Calculated properties

## Zr2InC MAX phase [P6_3/mmc]
MS2 results
bulk modulus B: 128 GPa
measured: bulk modulus 127 GPa (MAX phase)

## rock-salt EuS
RPBE results
bulk modulus B: 45 GPa
measured: bulk modulus 60 GPa

## ZrB12 [Fm-3m]
DFT (LDA) results
bulk modulus B: 251 GPa
measured: bulk modulus 234 GPa (from elastic constants measured at low temperature)

## MgO [Fm-3m], on the r2SCAN structure
AFQMC, under hydrostatic pressure results
remark: in a supercell of 8 atoms, carried to the infinite crystal by the RPA
bulk modulus B: 158 GPa
measured: bulk modulus 159.9 GPa

## antiferroelectric orthorhombic PbHfO3
vdW-DF3-opt2 results
bulk modulus B: 137 GPa
measured: bulk modulus 142 GPa (orthorhombic perovskite)

## Mn2Al3Si3O11(OH)3 [P2_1/m]
DFT-HSE06 results
bulk modulus B: 139 GPa

## rock-salt PbTe [Fm-3m]
revPBE results
bulk modulus B: 35 GPa
measured: bulk modulus 39 GPa (cubic, 298 K)

## rock-salt RbCl
vdW-DF-cx results
bulk modulus B: 15 GPa
measured: bulk modulus 15.6 GPa (ultrasonic)

## LiF [Fm-3m]
r2SCANh results
bulk modulus B: 79 GPa
measured: bulk modulus 69.6 GPa

## dwornikite (NiSO4·H2O)
rVV10 results
bulk modulus B: 70 GPa
measured: bulk modulus 60 GPa (monoclinic kieserite type (alpha), high-pressure crystallography)

## rock-salt TiN [Fm-3m]
revPBE+D3 results
bulk modulus B: 304 GPa
measured: bulk modulus 277 GPa

## CoCO3 [R-3c]
RPBE, Reuss's bound, as under hydrostatic pressure results
bulk modulus B: 94 GPa
measured: bulk modulus 125 GPa

## NaMgF3 [Pnma]
DFT (LDA) results
bulk modulus B: 85 GPa
measured: bulk modulus 75.7 GPa (perovskite, 298 K, adiabatic, Voigt-Reuss-Hill average)

## hexagonal close-packed Os
optB86b-vdW results
bulk modulus B: 416 GPa
measured: bulk modulus 418 GPa (hcp)

## grossular garnet Ca3Al2Si3O12
PBEsol, Reuss's bound at 300 K, on the crystal relaxed again in that results
bulk modulus B: 155 GPa
measured: bulk modulus 168.4 GPa (cubic garnet, single crystal, Brillouin spectroscopy)

## BaMn2P2 [I4/mmm]
r2SCAN0 results
bulk modulus B: 54 GPa

## wurtzite AlN
OFR2 results
bulk modulus B: 202 GPa
measured: bulk modulus 208 GPa (wurtzite)

## rhodochrosite (MnCO3) [R-3c]
HSEsol, Reuss's bound, as under hydrostatic pressure results
bulk modulus B: 111 GPa
measured: bulk modulus 107 GPa (calcite structure, powder, 300 K, high-pressure energy-dispersive XRD)

## BaMnF4 [Cmc21]
SCAN results
bulk modulus B: 59 GPa

## Cr3Si-type Mo3Si
SCAN results
bulk modulus B: 266 GPa

## ceria (CeO2)
revPBE results
bulk modulus B: 164 GPa
measured: bulk modulus 220 GPa (powder, high-pressure synchrotron X-ray diffraction)

## Eu3Fe5O12 [Ia-3d]
DFT (LDA) results
bulk modulus B: 138 GPa
measured: bulk modulus 155 GPa (garnet, single crystal, 298 K, from single-crystal stiffnesses)

## tetragonal spinel Mn3O4
rVV10 results
bulk modulus B: 127 GPa
measured: bulk modulus 137 GPa (hausmannite, powder, isothermal, pressure derivative assumed 4, static compression)

## Ca4GdO(BO3)3 [Cm]
DFT-PBE results
bulk modulus B: 96 GPa